- BiLaO₄ in P2₁/c, no. 14, Hf(Bi), 1 in 4: r2SCANh theoretical widest gap near the Fermi level 2.017 eV, theoretical gap between filled and empty levels 1.407 eV, net spin moment of the cell 1 μB, largest spin moment on one atom 0.742 μB
- TiAuAl in I4mm, (110) surface, 8.3 Å film: HSE06 hybrid DFT (remark: doubtful: it includes the strain energy of another functional's geometry) surface energy 1.6 J/m²
- Bi₂FeZr₆ in P31m, no. 157, Va(Zr)⁰ (14-fold site), 27-atom cell: HSE06 hybrid DFT density of states within about 0.4 eV of the Fermi level 0.612 states/eV per atom
- MnAgCuSiS₄ in I4̄, no. 82: LDA+U+SOC net magnetic moment 0.6 μB per atom
- Ti₂HfGeO₈ in Cm, no. 8, In(Ti) (5-fold site), 1 in 6: r2SCAN meta-GGA substitution energy 6.4 eV
- Ir3Rh2 in I4/mmm, (110) surface, 7.6 Å film: OFR2 (remark: doubtful: it includes the strain energy of another functional's geometry) surface energy 3.1 J/m²
- 2H-ZnS: HSE06 hybrid DFT volume 20 Å³ per atom [experimental value: volume = 19.81 Å³/atom (diffraction)]
- GaCuRhTa in F4̄3m, no. 216: SevenNet-l3i5+D3(BJ) (machine-learned potential) formation energy -0.4 eV per atom
- CuRh₃ in I4/mmm, no. 139, Va(Cu)⁰, 32-atom cell: HSE03 density of states within about 0.4 eV of the Fermi level 0.876 states/eV per atom
- Sn₂InCu in P4/mmm, no. 123, (110) facet, 6.8 Å film: r2SCAN+SOC surface energy 0.2 J/m²
- InCu₂LaGe in P4/nmm, no. 129: PET-OMAD-S (machine-learned potential) bulk modulus 83 GPa
- Rb2SiH5F in I4mm, (100) surface, 11.4 Å film: HSEsol theoretical smallest direct gap 3.541 eV